## In1 Se1, 2D sheet, -0.8% uniaxial strain in its plane, at right angles to a shortest lattice vector
HSE06@PBE results
theoretical minimum direct band gap: 2.129 eV

## PbAl2ZrO6 (R32), on the lattice of BaAl2ZrO6
r²SCANh results
theoretical minimum direct band gap: 4.052 eV

## Hf1 O2 (P42/mnm), on the lattice of RuO2
LDA (VWN) results
theoretical minimum direct band gap: 4.375 eV
lab value: unstrained Hf1 O2 (phase not stated): smallest direct gap 5.9 eV

## BaPb2As2O8 (P1)
PBE0@PBE results
theoretical minimum direct band gap: 5.743 eV

## Cl2 Cs1 I1 (R-3m)
GW (G0W0@PBE) results
theoretical minimum direct band gap: 4.777 eV

## SnSSe (P63mc), -0.8% biaxial strain in the (0001) plane
LDA results
theoretical minimum direct band gap: 0.730 eV

## elpasolite Rb2NaAlF6 (Fm-3m)
PBE0@PBE results
theoretical minimum direct band gap: 10.28 eV

## Ba2 O6 Sn1 Zr1 (P4/mmm), +2% uniaxial strain along [110]
HSE06 results
theoretical minimum direct band gap: 5.204 eV
lab value: unstrained BaZr0.5Sn0.5O3 (alloy, Pm-3m): band gap 4.2 eV (UV-vis diffuse reflectance at room temperature)